Computed values

DFT (LDA) run on In8Te2Se3S3 [P3m1] finished: formation energy from the elements = -0.48 eV/atom
GFN1-xTB (tight binding) run on ordered GaP0.5As0.5 [P-4m2], +2.25% shear strain between [110] and [001] finished: strain-induced change in total energy = 1.530 meV atom⁻¹, shear component of the stress tensor = 0.956 GPa
DFT (LDA) run on FeSe [Fm-3m] (remark: not the ground state) finished: net magnetization = 1.44 μB/atom
DFT-r2SCAN run on ordered AlP0.75As0.25 [I-42m] finished: C13 = 64.53 GPa, C33 = 132.9 GPa, C44 = 65.32 GPa, polycrystalline Poisson's ratio ν (Hill average) = 0.258, hardness (Vickers, empirical estimate) = 7.609 GPa, longitudinal sound velocity v_l (polycrystalline) = 7.537 km/s
DFT-PBEsol run on LuO7ScSi2 [C2] finished: ε_s = 9.6
DFT (LDA) run on PbCdSe2 [P-6m2] (remark: doubtful: it includes the strain energy of another functional's geometry) finished: formation energy from the elements = -0.21 eV/atom
DFT-PBE run on ordered Ti2In0.5Al0.5C [P-6m2], -3% biaxial strain in the (0001) plane finished: near-Fermi-level density of states (DOS, window half-width ≈ 0.2 eV) = 0.365 states/eV per atom, strain-induced change in total energy = 30.08 meV atom⁻¹, ⟨σ_∥⟩ (tension positive) = -11.29 GPa
DFT-HSE06 run on BiSbTe3 [C2] finished: theoretical smallest valence-to-conduction band gap at the same k-point = 0.738 eV
DFT-PBEsol run on O3Sc2 [R-3c] finished: volume per atom = 11.6 A^3/atom [measured: O3Sc2 (Ia-3): volume 11.89 Å³/atom (296 K, diffraction)]
HSE06@PBE run on AlAsO4 [P3121], +1.6% uniaxial strain along [0001], other dimensions held finished: theoretical smallest valence-to-conduction band gap at the same k-point = 5.700 eV
bond-order (force field) run on Cd3SeTe2 [P3m1] finished: volume per atom = 31.7 A^3/atom
SevenNet-l3i5 (machine-learned potential) run on ordered HgTe0.25Se0.25S0.5 [Cm] (remark: without LO-TO splitting) finished: maximum zone-center phonon frequency (no LO-TO splitting) = 225 cm-1
rSCAN run on Ge2PbSi [R3m] finished: theoretical energy band gap = 0.00 eV
HSE06@PBE run on KBiS2 [R-3m] finished: theoretical energy band gap = 2.08 eV [measured: band gap 1.55 eV (powder, diffuse reflectance)]
DFT (LDA) run on m-B3Ni4, +1% biaxial strain in the (001) plane finished: theoretical energy band gap = 0.00 eV
PBE+D4 run on Al2GaIn3Se4Te2, 2D form, +1.5% uniaxial strain along a shortest lattice vector finished: electron effective mass = 0.21 mₑ
LDA (VWN) run on Ba3O2Se [P-3m1], on the lattice of Sr3O2Se finished: theoretical smallest valence-to-conduction band gap at the same k-point = 1.165 eV
DFT-r2SCAN run on wurtzite AsIn (remark: doubtful: the gap is so narrow that the bands may be crossed or inverted) finished: theoretical smallest valence-to-conduction band gap at the same k-point = 0.131 eV [measured: AsIn (wurtzite, P63mc): band gap 0.44 eV (nanostructure, 300 K, polarized photocurrent spectroscopy)]
DFT-PBE run on GeS, 2D form (remark: doubtful) finished: unit-cell edge length b = 4.515 angstrom
GFN1-xTB (tight binding) run on ordered Si0.5Ge0.5 [P3m1] finished: volume per atom = 23.1 A^3/atom
PW91 run on Sc2GaAlO6 [P-6m2], -1.2% biaxial strain in the (0001) plane finished: hole effective mass (harmonic mean over directions) = 1.281 mₑ, strain-induced change in total energy = 3.425 meV atom⁻¹, ⟨σ_∥⟩ (tension positive) = -4.011 GPa
PET-MAD-S 1.6 (machine-learned potential) run on HgZnSe2 [P3m1], P3m1 order with 38% unlike pairs finished: G_H = 19.41 GPa, E_VRH = 51.80 GPa, C11 = 75.13 GPa, C12 = 39.70 GPa, C13 = 35.21 GPa, C33 = 101.3 GPa
DFT (LDA) run on ordered Ba0.5Sr0.5TiO3 [I4mm], +4.5% shear strain between [001] and [100] finished: electron effective mass = 0.57 mₑ
DFT-PBEsol run on Ge2N4Si [Pm] finished: volume per atom = 11.7 A^3/atom
DFT-PBEsol run on FeMoNi2 [Pmmm] finished: near-Fermi-level density of states (DOS, window half-width ≈ 0.4 eV) = 0.986 states/eV per atom, highest spin moment of any atom = 2.253 μB
DFT-r2SCAN run on CdZnS2 [Ima2] finished: volume per atom = 22.4 A^3/atom
DFT-PBEsol run on NiAs-type BiPt [P63/mmc] finished: formation energy from the elements = -0.26 eV/atom
r²SCAN+rVV10 run on realgar (AsS) [P21/c] finished: theoretical energy band gap = 1.77 eV [measured: band gap 2.5 eV (realgar)]
vdW-DF-cx run on SSeW [Cm], +1.5% uniaxial strain along [010] finished: volume per atom = 19.3 A^3/atom
PBE+D3(BJ) run on NbS3TeW [Pmm2], +2.4% uniaxial strain along [001] (remark: doubtful) finished: near-Fermi-level density of states (DOS, window half-width ≈ 0.4 eV) = 0.442 states/eV per atom
SevenNet-0 (machine-learned potential) run on ordered Ba0.5Sr0.5ZrTe3 [P-6m2] finished: lowest optical phonon frequency at Γ (imaginary shown as negative) = -43.79 cm-1
GFN1-xTB (tight binding) run on ordered WS1.75Se0.25 [P3m1], at 0.5 GPa finished: electron effective mass = 0.61 mₑ